GaAl (No. 166) / PET-OMat-S (machine-learned potential) / energy of formation: 0.0 eV per atom
MgZn3O4 (No. 38), ε = -2.4% along [010], all other strain components zero / HSE06@PBE / theoretical band gap: 3.0 eV [measured: MgZn3O4 (alloy, P63mc): band gap 3.83 eV (film, optical absorption)]